Simulation summary

At the r2SCAN level, tetragonal NbHg (P4/nmm) shows a V/N of 19 A^3/atom.
According to r2SCAN, Eu5Nb4SbO20 (I41/a) has an E_form of -3.0 eV per atom.
According to r2SCAN, cubic Sc6OsSi (Pm-3) has an E_form of -0.2 eV per atom.
At the r2SCAN+rVV10 level, cubic K2NaBi (Fm-3m) shows an E_form of -0.4 eV per atom.
At the r2SCAN+rVV10 level, NaNbN2 (P63/mmc) shows a V/N of 12 A^3/atom.
At the r2SCAN+rVV10 level, triclinic Ir3Se3BrCl2 (P-1) shows a density of 8.26 g/cm3 and a cohesive energy of the solid of 4.34 eV per atom.
At the r2SCAN level, AgIO3 (P213) shows a density of 5.75 g/cm3 and a cohesive energy of the solid of 2.82 eV per atom. Experiment gives AgIO3 (orthorhombic, Pca21) a density of 5.89 g/cm³.
According to PBE, tetragonal Li2SrSiO4 (I-42m) has a V/N of 11 A^3/atom.
At the r2SCAN+rVV10 level, K2AsH (Cmcm) shows a net magnetic moment μ of 0.0 Bohr magnetons per atom.
According to r2SCAN, Mn2V3O8 (C2/m) has a density of 4.65 g/cm3, a decomposition energy ΔE_d (compound minus competing phases) of 31 meV atom⁻¹ and a cohesive energy of the solid of 5.75 eV per atom.
At the harmonic phonons (r2SCAN+U, with PBE+U's Born charges) level, cubic Ba2NiUO6 (Fm-3m) shows a minimum Γ-point optical phonon frequency using r2SCAN with a Hubbard U correction (imaginary modes negative) of 59 cm^-1, a r2SCAN+U wavenumber of the highest optical mode at Γ excluding the non-analytical term of 739 cm^-1, a lowest phonon frequency at cell-doubling wave vectors (r2SCAN+U, negative if imaginary) of 66 cm^-1, a lowest phonon frequency ω_min in r2SCAN+U (negative if imaginary, otherwise set to 0) of 0 cm^-1, a maximum phonon frequency (r2SCAN+U) of 739 cm^-1 and a r²SCAN+U mean phonon frequency ⟨ω⟩ of 268 cm^-1. Measurements on Ba2NiUO6 (Fm-3m) find a highest zone-centre phonon of 743 cm⁻¹ (powder, Raman).
At the a learned potential, on a structure that the potential relaxed and DFT didn't level, orthorhombic BaCaH2Te (Cmcm) shows an equilibrium volume V_0 from ML force field relaxation only (no DFT relaxation) of 22.30 A^3/atom, a MLIP formation energy (MLIP-relaxed structure, no DFT relaxation) of -1.146 eV per atom and a ΔE_MLIP vs. competing phases (MLIP-relaxed, not DFT-relaxed) of 73 meV atom⁻¹.
At the r2SCAN level, triclinic CuCo2Mn3O8 (P-1) shows a V/N of 10 A^3/atom.
According to r2SCAN, hexagonal MoFeAl4 (P6422) has a V/N of 14 A^3/atom.
At the r2SCAN+U level, monoclinic MnUF6 (P21/m) shows a V/N of 12 A^3/atom.
According to r2SCAN, trigonal Li2HfN2 (P-3m1) has a bulk modulus B of 146 GPa.
At the r2SCAN level, tetragonal Rb3YF6 (I4/m) shows a net magnetic moment μ of 0.0 Bohr magnetons per atom.
According to r2SCAN, cubic Cs2NaCo(CN)6 (Fm-3m) has an E_form of -0.2 eV per atom.
According to r2SCAN, Sr3Fe2RuO8 (P4/mmm) has a density of 5.66 g/cm3, a cohesive energy of the solid of 5.36 eV per atom and an electronic density of states at the Fermi level N(E_F) of 0.195 per eV per atom.
According to r2SCAN+rVV10, tetragonal LaMnSbN (P4/nmm) has a site magnetic moment (max.) of 3.98 Bohr magnetons, a μ_0M_s of 0.00 T, an abs(P(E_F)) of 0.0 % and a magnetic energy difference ΔE = E_other − E_FM (lowest-energy other order) of -104 meV per magnetic atom.
At the r2SCAN level, hexagonal EuGaAl (P63/mmc) shows a net magnetic moment μ of 2.4 Bohr magnetons per atom.
According to r2SCAN, hexagonal La2Mn2Br (P63/mmc) has a density of 5.68 g/cm3, a decomposition energy ΔE_d (compound minus competing phases) of 15 meV atom⁻¹, a cohesive energy of the solid of 3.76 eV per atom and an electronic density of states at the Fermi level N(E_F) of 0.66 per eV per atom.
At the PBE level, WNiB (Pnma) shows a V/N of 10 A^3/atom.
At the r2SCAN level, hexagonal Y2Mn3Ru (P63/mmc) shows a net magnetic moment μ of 0.0 Bohr magnetons per atom.
According to r2SCAN+U+rVV10, tetragonal MnGeO4 (I41md) has a calculated band-gap energy of 1.4 eV.
According to r2SCAN+rVV10, marcasite-type MnSb2 has a V/N of 24 A^3/atom.
At the r2SCAN level, hexagonal UIr3B2 (P6/mmm) (remark: the magnetic order is undecided) shows a net magnetic moment μ of 0.0 Bohr magnetons per atom.
At the r2SCAN0 level, rhombohedral BaCO3 (R3m) shows a net magnetic moment μ of 0.0 Bohr magnetons per atom.
According to r2SCAN+rVV10, trigonal Li2PdF6 (P-31m) has a density of 3.86 g/cm3, a decomposition energy ΔE_d (compound minus competing phases) of 59 meV atom⁻¹ and a cohesive energy of the solid of 3.71 eV per atom. When Li2PdF6 (Na2SnF6 type, P42/mnm) is measured, the density is 4.02 g/cm³ (X-ray).
At the DD-RSH-CAM level, cubic BeAl2S4 (Fd-3m) shows a calculated smallest vertical gap relative to the band gap E_g, both from DD-RSH-CAM of 0.04 eV.
According to r2SCAN, triclinic NaLi3MoO5 (P-1) has an E_form of -2.2 eV per atom.
At the r2SCAN+rVV10 level, rhombohedral Na2RuIrO6 (R3) shows a V/N of 12 A^3/atom.